According to r²SCAN, a Mg-on-In substitution in CaIn₂Si₂ in P4mm (dopant: Mg, 8.33%) has a lattice constant a of 4.354 Å, a lattice parameter c of 7.279 Å, a mean dopant-site bond length (CN = 10) of 3.024 Å and a ΔV/V (per-atom volumes) of -0.965 %. At the PBE+D3(BJ) level, γ-InSe in R3m shows a lattice constant a of 4.038 Å and a lattice parameter c of 24.89 Å. Measurements on it find a = 4, c = 24.946 Å (γ-3R, single crystal). According to PBEsol, SnGe4Te5 in Cm has a lattice constant a of 7.419 Å, a cell length b of 4.206 Å, a lattice parameter c of 17.43 Å, a density of 6.449 g/cm3, a mean NN distance of 2.859 Å and a conventional-cell β of 97.43 °. According to r²SCAN, a Sb-on-Ge substitution in GeSi₄C in P3m1 (substitution level 1/4) has a lattice constant a of 3.706 Å, a lattice parameter c of 8.995 Å, a mean dopant-site bond length (CN = 4) of 2.429 Å and a ΔV/V (per-atom volumes) of 2.536 %. According to r²SCAN, chalcopyrite CdSnP₂ has a lattice constant a of 5.937 Å and a lattice parameter c of 11.58 Å. In the lab, CdSnP2 (I-42d) shows a = 5.9, c = 11.52 Å. At the r²SCAN level, thenardite (Na₂SO₄) in Fddd shows a lattice constant a of 5.856 Å, a cell length b of 9.732 Å and a lattice parameter c of 12.27 Å. In the lab, Na2SO4 (Fddd) shows a = 5.86 Å (oF56, on the paper's own axes). According to PBEsol, MgCaO2 in R-3m has a lattice constant a of 3.184 Å and a lattice parameter c of 15.62 Å. At the PBE level, a Nb-on-W substitution (site 2 of 2) in TaW₂MoP₄ in Pmm2 (dopant: Nb, 12.5%) shows a lattice constant a of 3.265 Å, a cell length b of 6.490 Å, a lattice parameter c of 5.654 Å, a mean dopant-site bond length (CN = 6) of 2.507 Å and a ΔV/V (per-atom volumes) of 0.538 %. At the rVV10 level, a Br-on-S substitution (site 4 of 4) in ordered W₀.₂₅Mo₀.₇₅S₂ in P6̄m2 (substitution level 1/24) shows a lattice constant a of 3.216 Å, a lattice parameter c of 25.00 Å, a mean dopant-site bond length (CN = 3) of 2.700 Å and a ΔV/V (per-atom volumes) of 0.576 %. According to PBEsol, a Sn-on-In substitution in CdInAlO₄ in R3m (ε_biaxial = +1.5%, strain plane (0001) in the ordered-cell basis, doping level 1/4) has a lattice constant a of 3.370 Å, a lattice parameter c of 26.80 Å, a mean dopant-site bond length (CN = 6) of 2.128 Å and a ΔV/V (per-atom volumes) of 0.585 %. At the PBEsol level, monoclinic HfO₂ shows a lattice constant a of 5.078 Å, a cell length b of 5.157 Å and a lattice parameter c of 5.246 Å. In experiments on it, a = 5.116, b = 5.172, c = 5.295 Å (on the paper's own axes). According to PBEsol, AlBN₂ in R3m has a lattice constant a of 2.847 Å, a lattice parameter c of 14.01 Å, a density of 3.333 g/cm3, a mean NN distance of 1.642 Å and an average distance from Al to its 4 nearest neighbors of 1.824 Å. At the PBE level, Zr₂VN₃ in P3̄m1 shows a lattice constant a of 3.178 Å and a lattice parameter c of 15.13 Å. At the LDA level, an As-on-Si substitution (next to 4 Pt, 3 Si and 3 Zr) in ZrPtSi₂ in Pmn2₁ (dopant: As, 12.5%) shows a lattice constant a of 4.119 Å, a cell length b of 5.716 Å, a lattice parameter c of 5.344 Å, a mean dopant-site bond length (CN = 10) of 2.767 Å and a ΔV/V (per-atom volumes) of 2.918 %. According to PBEsol, TiNbO₄ in I4̄m2 has a lattice constant a of 3.903 Å, a lattice parameter c of 9.561 Å, a density of 4.670 g/cm3, a mean NN distance of 1.988 Å and a minimum atomic pair distance r_min of 1.988 Å. According to PBEsol, TaNbC in P2/m (+1% biaxial epitaxial strain on (001), i.e. {10-10} referred to the hexagonal parent cell) has a lattice constant a of 4.982 Å, a cell length b of 3.133 Å and a lattice parameter c of 5.333 Å. At the PBEsol level, a Ge-on-Si substitution (next to 2 Si and 4 Ti) in Ti₃WSi₈ in C2 (substitution level 1/24) shows a lattice constant a of 3.502 Å, a cell length b of 13.45 Å, a lattice parameter c of 7.116 Å, a mean dopant-site bond length (CN = 6) of 2.533 Å and a ΔV/V (per-atom volumes) of 0.575 %. According to PBE, a Ge-on-B substitution in Al₃BSb₂As₂ in Pmm2 (substitution level 1/4) has a lattice constant a of 4.083 Å, a cell length b of 4.148 Å, a lattice parameter c of 11.68 Å, a mean dopant-site bond length (CN = 4) of 2.680 Å and a ΔV/V (per-atom volumes) of 3.032 %. According to LDA, a S-on-As substitution (site 1 of 3) in ordered In₀.₄Ga₀.₆As₀.₆Sb₀.₄ in R3m (dopant: S, 16.7%) has a lattice constant a of 4.238 Å, a lattice parameter c of 51.36 Å, a mean dopant-site bond length (CN = 4) of 2.505 Å and a ΔV/V (per-atom volumes) of 0.238 %. According to PBEsol, Sr substituting for Ba in Ba2LaCu3O6 in P4/mmm (1 in 4) has a lattice constant a of 3.878 Å, a lattice parameter c of 11.86 Å, a mean dopant-site bond length (CN = 8) of 2.752 Å and a ΔV/V (per-atom volumes) of -1.597 %. According to PBEsol, ordered W₀.₆₂₅Mo₀.₃₇₅ in C2/m has a lattice constant a of 5.450 Å, a cell length b of 17.81 Å, a lattice parameter c of 2.725 Å and a conventional-cell β of 109.5 °. At the PBEsol level, ordered W₀.₅Mo₀.₅Ge₀.₅Si₁.₅ in P4mm shows a lattice constant a of 3.225 Å and a lattice parameter c of 7.924 Å. At the PBE+D3(BJ) level, a Se-on-Te substitution in WTiS₂Te₂ in P6̄m2 (substitution level 1/8) shows a lattice constant a of 3.259 Å, a lattice parameter c of 13.36 Å, a mean dopant-site bond length (CN = 3) of 2.498 Å and a ΔV/V (per-atom volumes) of -0.254 %. At the PBE level, ScAlO3 in C2/m shows a lattice constant a of 11.04 Å, a cell length b of 3.023 Å and a lattice parameter c of 6.636 Å. According to PBEsol, RhCo in P6̄m2 (+2% biaxial strain in the (0001) plane) has a lattice constant a of 2.672 Å and a lattice parameter c of 4.087 Å. According to PBE, a N-on-O substitution in NaNbO₃ in R3c (substitution level 1/18) has a lattice constant a of 5.558 Å, a lattice parameter c of 13.95 Å, a mean shortest interatomic distance from the doping site of 1.960 Å and a ΔV/V (per-atom volumes) of 0.776 %. According to PBE, ordered Ge₀.₅Si₀.₅O₂ in P2₁/c has a lattice constant a of 5.169 Å, a cell length b of 4.370 Å, a lattice parameter c of 5.168 Å and a conventional-cell β of 114.3 °. At the PBE level, a Nb-on-W substitution in δ-WN (substitution level 1/18) shows a lattice constant a of 2.875 Å, a lattice parameter c of 2.899 Å, a mean dopant-site bond length (CN = 6) of 2.221 Å and a ΔV/V (per-atom volumes) of 0.275 %. According to PBEsol, rock salt SnTe in Fm3̄m has a lattice constant a of 6.290 Å. Experimentally, it has a = 6.298 Å (cubic). At the PBE level, ordered Hf₀.₅Zr₀.₅O₂ in Pc shows a lattice constant a of 5.166 Å, a cell length b of 5.217 Å and a lattice parameter c of 5.351 Å. At the PBE level, a Cl-on-S substitution in AgBiS in Pnma (substitution level 1/8) shows a lattice constant a of 12.33 Å, a cell length b of 4.463 Å, a lattice parameter c of 6.488 Å, a mean dopant-site bond length (CN = 4) of 3.111 Å and a ΔV/V (per-atom volumes) of 1.688 %. At the r²SCAN+D3(BJ) level, a Cl-on-Se substitution (site 3 of 5) in ordered WS₀.₇₅Se₁.₂₅ in P3m1 (substitution level 1/15) shows a lattice constant a of 3.239 Å, a lattice parameter c of 25.64 Å, a mean dopant-site bond length (CN = 3) of 2.504 Å and a ΔV/V (per-atom volumes) of -0.656 %.